First-principles data

Task: estimate the DFT-r2SCAN result for Ba2VN3 [Cmce].
Answer: lattice constant a 5.886 Å, b 11.58 Å and unit-cell edge length c 12.99 Å
As measured, it has a = 5.861, b = 11.463, c = 12.912 Å (powder X-ray diffraction, on the paper's own axes).

Q: What does DFT-r2SCAN give for a (0001) film of Sn4AuPt2 (roughly 9 angstroms thick, using the ordered phase's crystallographic axes, outermost tin atoms replaced by silicon)?
A: The calculated band gap is 0.00 eV.

Q: What does DFT-HSE06 give for the (100) face of ZnK2F4 [I4/mmm, tetragonal] (film thickness 10.2 Å)?
A: The calculated lowest direct band-gap energy E_dir is 6.535 eV.

Task: estimate the optB88-vdW result for the (11-20) face of δ-Al3Pd2 [P-3m1, trigonal] (film thickness 8.4 Å) (remark: doubtful: the k-mesh, or the interpolation on it, may be too coarse).
Answer: density of states within about 0.2 eV of the Fermi energy 0.389 states/eV per atom

Q: What does DFT-r2SCAN give for a neutral Hf vacancy (site 2 of 2) in Hf3ZrCo4 [R-3m] (32-atom cell)?
A: The average outward displacement of the defect's nearest neighbors is 0.120 Å and the maximum host-atom displacement is 0.165 Å.

Q: What does DFT-PBEsol give for Al2Zn4Ag3 [C2/m, monoclinic]?
A: The density of states within about 0.4 eV of the Fermi energy is 0.285 states/eV per atom.

Task: estimate the r2SCAN+D3(BJ) result for a sheet of TeAsCl [P3m1, trigonal] (thickness 1 layer).
Answer: electron effective mass m* 0.17 m₀

Q: What does DFT-r2SCAN give for the (100) face of Cu2LaP2 [P4/nmm, tetragonal] (film thickness 8.4 Å)?
A: The density of states within about 0.2 eV of the Fermi energy is 0.198 states/eV per atom.

Task: estimate the DFT-PBEsol result for the (010) face of Pt5Cr [Cmmm, orthorhombic] (film thickness 17.5 Å).
Answer: surface formation energy 1.99 J/m2

Task: estimate the DFT-HSE06 result for a neutral Al antisite on the Ti site (Al_Ti) in Al16Ru7Ti6 [Fm-3m, cubic] (29-atom host supercell, chemical potentials taken from the elemental phases) (remark: doubtful: it includes the strain energy of another functional's geometry).
Answer: defect formation enthalpy ΔH_f -1.37 eV

Task: estimate the DFT-r2SCAN result for the (11-20) surface of RuCo2Ni [R3m] (7.6 Å film) (remark: doubtful).
Answer: surface formation energy 2.40 J/m2

Q: What does DFT-HSE06 give for Fe replacing Ni (Fe_Ni) in NiHfP [P-6m2, hexagonal] (1 out of 12)?
A: The substitutional energy is 2.07 eV.

Task: estimate the HISS result for the (10-10) surface of MnFeAs [P-62m] (10.7 Å film).
Answer: total magnetic moment per atom 2.19 Bohr magnetons per atom

Task: estimate the DFT-PBEsol result for ordered K0.5Rb1.5GeI4 [Amm2, orthorhombic] (remark: doubtful: it relaxed to a cell whose proportions differ from the given one's by over 8%).
Answer: calculated band gap 0.85 eV

Q: What does DFT-PBEsol give for the (001) face of Y2MgSe3 [I4/mmm, tetragonal] (film thickness 8.6 Å)?
A: The work function Φ is 2.40 eV.

Q: What does DFT-r2SCAN give for a neutral Au antisite on the Ga site (Au_Ga) in GaAuSc [P-6m2, hexagonal] (36-atom host supercell, chemical potentials taken from the elemental phases) (remark: doubtful)?
A: The defect formation enthalpy ΔH_f is 0.34 eV.

Q: What does HSE12s give for Ir2HfY [Immm, orthorhombic]?
A: The density of states within about 0.4 eV of the Fermi energy is 0.405 states/eV per atom.

Q: What does LAK give for neutral interstitial Li (Li_i) in ordered Ge1.5Si1.5N4 [P3, trigonal] (28-atom host supercell, chemical potentials taken from the elemental phases) (remark: doubtful: it includes the strain energy of another functional's geometry)?
A: The defect formation enthalpy ΔH_f is 1.63 eV.

Q: What does DFT-PBEsol give for the (001) face of RuLiO3 [Pnma, orthorhombic] (film thickness 5.0 Å)?
A: The surface formation energy is 1.25 J/m2.

Q: What does DFT-PBEsol give for a neutral vacant Pd site (Va_Pd) (site 5 of 6) in In4CuPd15 [P4/mmm, tetragonal] (40-atom supercell)?
A: The density of states within about 0.4 eV of the Fermi energy is 0.778 states/eV per atom.

Task: estimate the DFT-r2SCAN result for Sb replacing Ge (Sb_Ge) in Ba2GeP2 [P21/c, monoclinic] (1 out of 8).
Answer: lattice constant a 8.621 Å, b 9.636 Å, unit-cell edge length c 7.566 Å, average distance from the impurity site to the 3 nearest atoms 2.578 Å and relative change in volume per atom 0.833 %

Q: What does HSE12s give for a neutral vacant Mg site (Va_Mg) in TiZr2Mg2 [I4/mmm, tetragonal] (65-atom supercell)?
A: The density of states within about 0.4 eV of the Fermi energy is 0.601 states/eV per atom.

Task: estimate the DFT-PBEsol result for IrPdNi2Si2 [P4mm].
Answer: elastic constant C33 398.0 GPa, elastic constant C44 87.65 GPa, Poisson's ratio (Voigt–Reuss–Hill average) 0.355, longitudinal wave velocity of the polycrystalline aggregate 5.651 km s⁻¹, polycrystalline transverse sound velocity 2.678 km s⁻¹ and Debye temperature from elastic constants 389.3 K

Q: What does HSE12 give for the (100) face of SnNiSc [Pnma, orthorhombic] (film thickness 6.6 Å) (remark: doubtful: it includes the strain energy of another functional's geometry)?
A: The surface formation energy is 1.62 J/m2.